Calculated properties

Calculations on a two-dimensional (2D) nanosheet of tungsten dioxide with DFT (PBE) yield a calculated lowest direct bandgap of 1.901 eV.
Calculations on TaNbMo2P4 (Pmm2) with MACE-MPA-0 (machine-learned potential) yield an average volume per atom of 14.8 Å3/atom.
With HSE06 hybrid DFT, we obtain for a two-dimensional (2D) nanosheet of ScTeCl (using the GaTeCl cell parameters) a calculated bandgap energy of 2.82 eV.
Calculations on a two-dimensional (2D) nanosheet of Bi3SbTe6 (+2% uniaxial strain along the shortest lattice vector, other dimensions fixed) with HSE06@PBE yield an E_vac − E_VBM of 5.58 eV.
With PET-MAD-S 1.6 (machine-learned potential), we obtain for Hf2Nb3N5 (R-3m) a Voigt–Reuss–Hill shear modulus of 106.0 GPa, a VRH Young's modulus of 275.7 GPa, an elastic constant C11 of 360.9 GPa, an elastic constant C12 of 143.8 GPa, an elastic constant C13 of 182.3 GPa and an elastic constant C33 of 337.4 GPa.
Calculations on ZrTiMo2Si4 (Pmm2) with r2SCAN meta-GGA yield an average volume per atom of 15.7 Å3/atom.
With PBE+D4, we obtain for β-magnesium chloride (P-3m1) a lowest optical phonon frequency at Γ (imaginary shown as negative) of 156.0 cm-1, an orientationally averaged electronic relative permittivity ε_r,∞ of 2.849, a n_avg (long-wavelength limit, mean over directions) of 1.688 and a birefringence Δn (n_e − n_o) of -0.081. In experiments on MgCl2 (R-3m), the refractive index is 1.675 (at 589 nm).
With DFT (PBEsol), we obtain for NaAlTe2 (I4/mcm) an average volume per atom of 27.9 Å3/atom.
With DFT (PBE), we obtain for germanium selenide (Fm-3m) (using the SnSe cell parameters) a Voigt–Reuss–Hill shear modulus of 26.06 GPa, a VRH Young's modulus of 56.06 GPa, an elastic constant C11 of 57.72 GPa, an elastic constant C12 of 4.16 GPa and an elastic constant C44 of 25.60 GPa.
With PET-OMat-S (machine-learned potential), we obtain for SnGeHf2O8 (Cmm2) an average volume per atom of 11.9 Å3/atom.
Calculations on LiAu3 (I4/mmm) (+0.75% biaxial strain in the (001) plane) with PET-MAD-S 1.6 (machine-learned potential) yield an E(ε) − E(0) of 0.552 meV per atom and an avg. in-plane stress (+ = tension) of 0.672 GPa.
With DFT (PBEsol), we obtain for LiC (Immm) an a of 3.588 angstrom, a lattice parameter b of 4.832 angstrom, a cell parameter along the c axis of 5.341 angstrom, a crystal density of 1.360 g/cm3 and an avg. NN distance r_NN of 1.727 angstrom. As measured, it has a = 3.656, b = 4.834, c = 5.442 Å (single crystal, powder X-ray diffraction, on the paper's own axes) and a density of 1.3 g/cm³ (orthorhombic).
Calculations on PbGe4 (I-4m2) (+2.4% biaxial strain in the (001) plane) with SevenNet-l3i5 (machine-learned potential) yield an average volume per atom of 27.9 Å3/atom.
Calculations on La3YO6 (Pm) with SCAN (remark: doubtful) yield a hole effective mass m_h* harmonically averaged over directions of 2.191 mₑ.
With rev-vdW-DF2, we obtain for Mo4SeTe7 (Pm) a hole effective mass m_h* harmonically averaged over directions of 2.034 mₑ.
Calculations on W3AlC2 (P6_3/mmc) with PET-OMat-S (machine-learned potential) yield an average volume per atom of 12.5 Å3/atom.
Calculations on Ge3Hf3N8 (Pm) with PET-OMat-S+D3(BJ) (machine-learned potential) yield an average volume per atom of 14.3 Å3/atom.
Calculations on Sr2H2ClBr (P4mm) (+1.6% uniaxial strain parallel to [100]) with GW (G₀W₀@LDA) yield a calculated lowest direct bandgap of 5.919 eV.
With DFT-LDA, we obtain for Ge3SiO8 (C2/m) a calculated lowest direct bandgap of 2.273 eV.
Calculations on WMoS2Se2 (P-6m2) with PBE+D3(BJ) yield an effective mass of electrons of 0.50 mₑ.
With SevenNet-l3i5+D3(BJ) (machine-learned potential), we obtain for CsNaO8I2 (R-3m) a formation energy from the elements of -0.79 eV/atom.
With r2SCAN meta-GGA, we obtain for CuGaSiO4 (Cc) ((001) biaxial strain, ε = +0.5%) an effective mass of electrons of 1.07 mₑ.
With SevenNet-l3i5 (machine-learned potential), we obtain for TiGe2O6 (C2) a formation energy from the elements of -2.09 eV/atom.
With WC, we obtain for Zr2WSiO8 (R3m) (+1.5% uniaxial strain parallel to [0001]) (remark: doubtful: the average over energy may be far from the value at the Fermi level itself, and can even change the other way) a density of states within about 0.4 eV of the Fermi energy of 0.319 states/eV per atom.
With PBE+U, we obtain for SrCr2SnO6 (Amm2) a magnetization M of 0.55 Bohr magnetons per atom.
Calculations on In2AsP (P-4m2) (+1% uniaxial strain parallel to [001]) with GFN1-xTB (tight binding) (remark: without LO-TO splitting) yield a highest phonon wavenumber at q = 0 (without LO–TO splitting) of 325 cm-1.
Calculations on PbWO5 (Pc) with PET-MAD-S 1.6 (machine-learned potential) yield a lowest optical phonon frequency at Γ (imaginary shown as negative) of 43.04 cm-1.
Calculations on magnesium germanium nitride (P3m1) with PW91 yield a formation energy from the elements of -0.50 eV/atom.
Calculations on high quartz (silica) (under biaxial strain of -2.4% in the (0001) plane, other dimensions fixed) with r2SCAN meta-GGA yield an avg. NN distance r_NN of 1.592 angstrom, a shortest O–neighbor distance in the first coordination shell of 1.592 angstrom and a longest O–X distance (X = first-shell neighbor) of 1.592 angstrom.
Calculations on C15 ScAl2 with DFT (PBEsol) yield a bulk modulus B_0 of 93 GPa.
With MACE-MPA-0 (machine-learned potential), we obtain for Mo3Ir (Pm-3n) (+2.4% biaxial strain in the (001) plane) an E(ε) − E(0) of 19.98 meV per atom and an avg. in-plane stress (+ = tension) of 8.188 GPa.
Calculations on Al5PAs4 (R3m) with r²SCAN+D3(BJ) yield an effective mass of electrons of 0.32 mₑ.